First-principles data

According to TM, Ba4Rh2Ag in I-42d has a density of states within about 0.4 eV of the Fermi energy of 0.498 states/eV per atom.
At the HSE06 level, a neutral Al-on-Hf antisite defect in tetragonal HfIr4Al3 in P4/mmm (32 atoms/cell) shows a density of states within about 0.4 eV of the Fermi energy of 0.223 states/eV per atom.
At the PET-OMat-S (machine-learned potential) level, orthorhombic SnGeC2 in Amm2 shows a ΔH_mix relative to GeC (Cmmm) and SnC (Cmmm) of 45.87 meV per atom.
At the TPSS level, monoclinic ZrSi (zirconium monosilicide) in C2/c shows a density of states within about 0.4 eV of the Fermi energy of 0.349 states/eV per atom.
According to r²SCAN+rVV10+SOC, Co2Ga2Ge in P-3m1 has a density of states within about 0.4 eV of the Fermi energy of 0.615 states/eV per atom.
At the r2SCAN level, orthorhombic Hf2Nb2CN2 in Imm2 shows a formation energy of -1.19 eV atom⁻¹.
At the HSE06 level, ZnTiO3 in Cmc21 shows a theoretical band-gap energy of 4.12 eV. Experiment gives ZnTiO3 (R-3) a band gap of 3.1 eV.
According to HSE06, S on the O site (next to 4 Eu) in pyrochlore europium stannate (1 out of 28) has a total spin moment per cell of 48 μ_B and a max. atomic spin moment m_s of 5.963 μ_B.
According to HSE06, Cu on the Cd site in chalcopyrite cadmium germanium diarsenide in I-42d (25% Cu-doped) has a theoretical largest energy gap near the Fermi level of 0.500 eV and a theoretical gap between the highest occupied and lowest unoccupied levels of 0.000 eV. In the lab, undoped CdGeAs2 (I-42d) shows a band gap of 0.53 eV.
At the PET-OMat-S (machine-learned potential) level, monoclinic SrPdIn3Ga in Cm shows a polycrystalline shear modulus in the Voigt-Reuss-Hill approximation of 22.32 GPa, a Young's modulus (Voigt–Reuss–Hill average) of 58.22 GPa, a highest phonon frequency at q = 0 for the cell used in the calculation of 180.6 cm-1, a ΔH_mix relative to SrPdIn4 (Cmcm) and SrPdGa4 (Cmcm) of 5.457 meV per atom, a polycrystalline Poisson's ratio ν (Hill average) of 0.304 and a longitudinal sound speed in the polycrystalline material of 3.379 km/s.
At the vdW-DF2 level, orthorhombic CaPt2In7 in Fmmm shows a density of states within about 0.4 eV of the Fermi energy of 0.371 states/eV per atom.
According to PBEsol, an orthorhombic Mn3Al2B2(100) slab in Cmmm (7.1 Å thick film) has a ⟨d_NN⟩ of 2.113 angstrom, a film thickness t from the outermost nuclear positions of 5.936 angstrom and a minimum atomic pair distance r_min of 1.733 angstrom.
At the r2SCAN level, an orthorhombic Rb2Pt3S4(110) slab in Fmmm (8.3 Å thick film) shows a ⟨d_NN⟩ of 2.547 angstrom, a film thickness t from the outermost nuclear positions of 6.768 angstrom and a minimum atomic pair distance r_min of 2.259 angstrom.
At the TM level, a hexagonal WRh3(10-10) slab in P63/mmc (14.1 Å thick film) shows a density of states within about 0.2 eV of the Fermi energy of 0.846 states/eV per atom.
At the optB88-vdW level, a neutral O interstitial in Ba5Au2O8 in I4/mmm (30-atom cell, from the pure elements) shows an E_form of 0.06 eV.
At the PBEsol level, a neutral La-site vacancy in tetragonal La2Sc2Bi2P in I4/mmm (35 atoms/cell) shows a density of states within about 0.4 eV of the Fermi energy of 0.800 states/eV per atom.
At the vdW-DF3-opt2 level, a film with its surfaces parallel to the (100) planes of Co2N (dicobalt nitride) (thickness ~8 Å, Ir replacing the outermost Co atoms) shows an E_vac − E_F of 5.50 eV.
At the HSE06 level, the (100) surface of GdScGe in I4/mmm (8.4 Å film) shows a theoretical band-gap energy of 0.00 eV.
According to r²SCAN+SOC, a tetragonal In3Ga2Te5(110) slab in I4/mmm (9.1 Å thick film) has an E_vac − E_F of 4.66 eV.
At the r2SCAN level, a monoclinic MnFe3Co(010) slab in Cm (5.9 Å thick film) (remark: doubtful) shows an E_surf of 2.37 J m⁻².
According to PBEsol, RbK4F5 in C2/m has a theoretical smallest direct gap of 6.040 eV.
At the PBEsol level, a neutral Mg-site vacancy (next to 1 S and 3 Te) in trigonal Mg2Zn2S3Te in P3m1 (32 atoms/cell) (remark: doubtful) shows a total spin moment per cell of 0.220 μ_B and a max. atomic spin moment m_s of 0.026 μ_B.
According to SOGGA, a neutral Nb vacancy in a sheet of NbSn2S6 (36-atom cell) has a density of states within about 0.4 eV of the Fermi energy of 0.476 states/eV per atom.
At the r2SCAN level, a neutral Zn-site vacancy (next to 3 Se and 1 Te) in rhombohedral Cd3Zn2Se4Te in R3m (40 atoms/cell) shows a mean radial displacement of the defect's first coordination shell (positive outward) of -0.075 angstrom and a largest displacement of a host atom of 0.322 angstrom.
According to r2SCAN, a 2D sheet of Mo4S5Se2Te (remark: doubtful) has a conduction band minimum below the vacuum level of 3.92 eV.
According to PET-OMAD-S (machine-learned potential), a monoclinic Ag3Al7(110) slab in C2/m (5.8 Å thick film) has an E_surf of 0.88 J m⁻².
At the PBEsol+DMFT level, cubic Fe7InN2 in Fm-3m shows a largest paramagnetic-state d-shell local moment at long times of 2.802 μ_B and a maximum instantaneous local moment of a d shell of 2.942 μ_B.
At the r2SCAN level, the (110) surface of Hf3Mn2Pd in P4/mmm (9.0 Å film) (remark: doubtful: the cells may differ in a second way, such as a distortion that only some of them made, so their differences needn't come from the stated change) shows a max. atomic spin moment m_s of 3.482 μ_B.
At the PBEsol+DMFT level, Zr on the Ta site in hexagonal HfTa2Nb3N6 in P-6m2 (1 out of 8) shows a largest paramagnetic-state d-shell local moment at long times of 0.059 μ_B and a maximum instantaneous local moment of a d shell of 1.570 μ_B.
At the r²SCAN+D3(BJ) level, tetragonal Ca5Mg4Al in P4/mmm shows a density of states within about 0.4 eV of the Fermi energy of 0.693 states/eV per atom.
At the B3LYP level, monoclinic K2NaBP2 in C2/m shows a theoretical largest energy gap near the Fermi level of 2.860 eV and a theoretical gap between the highest occupied and lowest unoccupied levels of 2.860 eV.
According to r2SCAN, a neutral Pd-site vacancy (13-fold site) in hexagonal Pd2Sn in P-62m (27-atom supercell, Sn-rich conditions) has an E_form of 0.40 eV.